Nb2Ru (Fmmm) was studied in HSE06 hybrid DFT, where its bulk modulus K equals 239 GPa.
Within PET-OMat-S (machine-learned potential), TiInNi2O6 (R3) is found to have a volume of 11 Å³/atom.
MoWSe6 (Amm2, no. 38) was studied in GFN1-xTB (tight binding), where its electronic DOS in a window of about ±0.4 eV centered on the Fermi energy equals 0.394 states/eV per atom, its highest Γ-point phonon frequency of the simulation cell equals 395.0 cm-1 and its E_mix (ref. MoSe3 and WSe3, both Cmcm) equals -5.547 meV atom⁻¹.
Within HSE06 hybrid DFT, the (100) surface plane of In3NSb2 (I-4m2, no. 119) (6.3 Å film) is found to have a computed energy band gap of 0.2 eV.
The (100) surface plane of La2Pd4P3 (I-4m2, no. 119) (8.3 Å film) was studied in mBEEF, where its computed energy band gap equals 0.0 eV.
A (001) film of RhPtPd4 (about 13 Å thick (on the ordered crystal's own axes)) was studied in HSE06 hybrid DFT, where its electronic DOS in a window of about ±0.2 eV centered on the Fermi energy equals 1.187 states/eV per atom.
wolframite-type MgMoO4 was studied in HSE06 hybrid DFT, where its computed largest gap near E_F equals 4.090 eV and its computed ε(lowest unoccupied) − ε(highest occupied) equals 4.090 eV. Measurements on MgMoO4 (C2/m) find an optical gap of 4.97 eV (the energy at which the edge's Urbach tails converge, from 100 to 500 K, by optical absorption, on a single crystal).
Within r2SCAN meta-GGA, I at the Cl position (ICl) (site 5 of 6) in FrBrCl3 (P1, no. 1) (1 in 18) is found to have an energy of substitution of 0.4 eV.
Within r2SCAN meta-GGA, the (10-10) surface of SrAu4CuGa2 (R-3m) (3.8 Å film) is found to have a surface formation energy of 0.9 J/m².
The (0001) surface of Fe3Co4Ge2 (P-3m1) (14.8 Å film) was studied in r2SCAN meta-GGA, where its magnetic moment per atom equals 1.6 μB per atom.
The (110) surface plane of TiTaNbIr (F-43m, no. 216) (6.7 Å film) was studied in MS-B86bl (remark: doubtful: it includes the strain energy of another functional's geometry), where its surface formation energy equals 2.6 J/m².
The (100) surface plane of Cu2AlTeSe2 (Cmc21, no. 36) (17.7 Å film) was studied in r2SCAN+D3(BJ), where its surface formation energy equals 0.5 J/m².